Calculated properties

## theta-Fe4Al13 (C2/m, #12)
MS2 results
lattice parameter a: 15.295 Å
cell parameter along the b axis: 8.009 Å
c lattice constant: 12.318 Å
β: 107.81 deg
measured: a = 15.495, b = 8.084, c = 12.491 Å (monoclinic, powder XRD, on the paper's own axes)

## Sb5O7I (P21/c)
r²SCAN+rVV10 results
lattice parameter a: 6.770 Å
cell parameter along the b axis: 12.652 Å
c lattice constant: 13.475 Å
β: 121.19 deg

## erbium monosilicide (Cmcm, #63)
revTPSS results
lattice parameter a: 4.185 Å
cell parameter along the b axis: 10.350 Å
c lattice constant: 3.774 Å
measured: a = 4.19, b = 10.35, c = 3.78 Å (diffraction, on the paper's own axes)

## hcp Mg (P63/mmc)
rVV10 results
lattice parameter a: 3.166 Å
c lattice constant: 5.192 Å
measured: a = 3.209, c = 5.213 Å (hcp, 293 K)

## CoGa3 (P42/mnm, #136)
DFT (r2SCAN) results
lattice parameter a: 6.187 Å
measured: a = 6.26, c = 6.48 Å (CoGa3 type, tP16)

## Magnéli phase tetravanadium heptoxide
r²SCAN0 results
lattice parameter a: 5.516 Å
cell parameter along the b axis: 6.806 Å
c lattice constant: 6.930 Å
unit-cell parameter α: 63.34 deg
β: 71.59 deg
γ: 76.81 deg
measured: a = 5.504 Å (four-circle X-ray diffraction, on the paper's own axes)

## γ-Si3N4 (Fd-3m)
r²SCAN-L results
lattice parameter a: 7.739 Å
measured: a = 7.8 Å (γ, powder, X-ray diffraction)

## lanthanum tetraboride (P4/mbm, #127)
vdW-DF3-opt2 results
lattice parameter a: 7.287 Å
c lattice constant: 4.167 Å
measured: a = 7.324, c = 4.181 Å (UB4 type, powder, 298 K, X-ray diffraction)